{"formula": "hexagonal MnIr3", "sg": "P63/mmc", "xc": "r2SCAN", "theoretical density [g cm⁻³]": 18.88, "decomposition energy (negative if stable) [meV/atom]": 54, "atomization energy per atom [eV atom⁻¹]": 6.35, "total DOS at the Fermi energy [per eV per atom]": 0.95}
{"formula": "Cu3Nb2O8", "sg": "P-1", "case": "double counting: following, bands: pbesol, kelvin: 600", "xc": "PBEsol+DMFT at 600 K with no U on the anions, paramagnetic", "gap in the paramagnetic DMFT spectral function [eV]": 1.5, "largest long-time local moment (z component, paramagnetic DMFT) [Bohr magnetons]": 0.77, "largest DMFT instantaneous on-site magnetic moment (z component) [Bohr magnetons]": 0.905, "experimental value": "Cu3Nb2O8 (P-1): band gap 2.5 eV (film, 145 nm, 295 K, UV-vis absorption edge)"}
{"formula": "tetragonal Ti2Re", "sg": "I4/mmm", "xc": "PBEsol", "bulk modulus B0 [GPa]": 168}
{"formula": "tetragonal TiGeO4", "sg": "P-421m", "xc": "r2SCAN", "net magnetic moment μ [μB/atom]": 0.0}
{"formula": "hexagonal Ni3Si", "sg": "P63/mmc", "xc": "r2SCAN", "theoretical density [g cm⁻³]": 8.13, "decomposition energy (negative if stable) [meV/atom]": 31, "atomization energy per atom [eV atom⁻¹]": 5.06, "total DOS at the Fermi energy [per eV per atom]": 0.49, "experimental value": "Ni3Si (Pm-3m): density 7.87 g/cm³"}
{"formula": "hexagonal Pm2RhSi3", "sg": "P6/mmm", "xc": "r2SCAN", "rigidity modulus [GPa]": 67, "Young modulus [GPa]": 166}
{"formula": "Gd3FeO6", "sg": "Cmc21", "xc": "HSE06", "remark": "the magnetic order is undecided", "largest local moment [Bohr magnetons]": 6.88, "μ_0M_s [T]": 0.75, "min(E_non-FM) − EFM [meV per magnetic atom]": -10}
{"formula": "ZnAlAsS", "sg": "R3m", "xc": "r2SCAN", "theoretical density [g cm⁻³]": 3.89, "decomposition energy (negative if stable) [meV/atom]": 3, "atomization energy per atom [eV atom⁻¹]": 3.52}
{"formula": "Y2OS2", "sg": "C2/m", "xc": "r2SCAN", "rigidity modulus [GPa]": 31, "Young modulus [GPa]": 82}
{"formula": "hexagonal Nb2FeCo3", "sg": "P63/mmc", "xc": "r2SCAN", "rigidity modulus [GPa]": 73, "Young modulus [GPa]": 193}
{"formula": "hexagonal Hf2Fe3Si", "sg": "P63/mmc", "xc": "r2SCAN+rVV10", "formation energy per atom [eV atom⁻¹]": -0.5}
{"formula": "tetragonal Mn4Fe2Ga3", "sg": "I4/mmm", "case": "(110) surface plane", "xc": "r2SCAN", "γ_surf [J m⁻²]": 1.3}
{"formula": "Fe2Pt", "sg": "Fd-3m", "xc": "PBEsol+DMFT at 600 K with a fixed double counting", "proportion of states on the magnetic ions at the poorer edge of the DMFT band gap, defined as 0 if the gap is absent or set by a broad band [%]": 0.00, "mean long-time local moment on iron in dynamical mean-field theory [Bohr magnetons]": 2.14}
{"formula": "tetragonal Ag2BeSnSe4", "sg": "I-42m", "xc": "r2SCAN+rVV10", "atomic volume [Å³/atom]": 24}
{"formula": "Li2Zn(CO3)2", "sg": "R-3", "xc": "HSE06", "calculated minimum direct energy gap [eV]": 6.57}
{"formula": "orthorhombic Pd2AuCd8", "sg": "Immm", "xc": "r2SCAN", "atomic volume [Å³/atom]": 19}
{"formula": "double perovskite Ba2MgMoO6", "case": "(110) surface plane", "xc": "r2SCAN", "E_vac − E_VBM [eV]": 5.6}
{"formula": "cubic Ta2CrOs", "sg": "Fm-3m", "xc": "r2SCAN", "bulk modulus B0 [GPa]": 276}
{"formula": "triclinic Cu3MgV4O14", "sg": "P1", "xc": "HSE06", "bulk modulus calculated with the HSE06 hybrid functional [GPa]": 71, "G_HSE06 [GPa]": 33, "HSE06 Young's modulus [GPa]": 85}
{"formula": "Sc2CSb", "sg": "P63/mmc", "xc": "r2SCAN+rVV10", "calculated band gap [eV]": 0.0}
{"formula": "cubic Hf2Co", "sg": "Fd-3m", "case": "(100) surface plane, treated as non-magnetic", "xc": "r2SCAN", "electron work function [eV]": 3.6}
{"formula": "cubic ZrIrBi", "sg": "F-43m", "xc": "r2SCAN+rVV10", "calculated band gap [eV]": 0.6}
{"formula": "cubic Ba4GdCu3O9", "sg": "Pm-3n", "case": "(211) surface plane", "xc": "r2SCAN", "γ_surf [J m⁻²]": 1.1}
{"formula": "Li2NiO2", "sg": "P-3m1", "xc": "HSE06", "bulk modulus calculated with the HSE06 hybrid functional [GPa]": 129, "G_HSE06 [GPa]": 83, "HSE06 Young's modulus [GPa]": 205}